Crystal; Space group; Case; experimental value; Method; Result
Hg3SeS3; P-1; -; -; r²SCAN+rVV10; "ρ_calc 7.35 g/cm³; formation energy with respect to competing phases 84 meV atom⁻¹; E_coh 2.15 eV per atom"
V2SrBa2O8; #11; -; -; a learned potential, which relaxed it where DFT didn't; "MLFF-relaxed volume 14.94 Å³ per atom; formation energy (MLIP relaxation, no DFT) -3.095 eV per atom; MLIP hull distance at the MLIP-optimized geometry 3 meV atom⁻¹"
Cu3BaH5; #140; -; -; r²SCAN; computed smallest direct gap 1.09 eV
TaBiO4; #52; -; volume 13.72 Å³/atom (diffraction); r²SCANh; volume 13.8 Å³ per atom
Ac2FeAlO6; P4/mbm; -; -; r²SCAN+U; computed band gap E_g 2.70 eV
Ba2Ag2NiO2Se2; I4/mmm; double counting: following, kelvin: 600; -; PBEsol+DMFT at 600 K; magnetic-ion character at the poorer band edge in DMFT, set to 0 if gapless or if a wide band determines the gap 10 %
Ni2CrH2; #164; spin polarisation off; -; r²SCAN; volume 7.2 Å³ per atom
Re3SiAs6; #139; -; -; r²SCAN+rVV10; net spin moment 0.00 μB/atom
Mg2NbN3; C2/m; -; -; PBE; "ρ_calc 4.80 g/cm³; formation energy with respect to competing phases 28 meV atom⁻¹; E_coh 5.30 eV per atom"
OsLa3I3; #214; -; -; r²SCAN+rVV10; enthalpy of formation -1.21 eV per atom
CaCO3; #40; -; -; HSE06; computed band gap E_g 6.66 eV
Cr3OsO8H2; #12; -; -; r²SCAN; volume 9.0 Å³ per atom
SnAuF8; #2; spin polarisation off; -; PBE; enthalpy of formation -1.59 eV per atom
Ba2MgB2O6; #166; -; -; r²SCAN+rVV10; computed smallest direct gap 5.68 eV
Sb2O3; #4; -; -; r²SCAN+rVV10; net spin moment 0.00 μB/atom
MnSb2; #96; -; -; r²SCAN+rVV10; net spin moment 0.00 μB/atom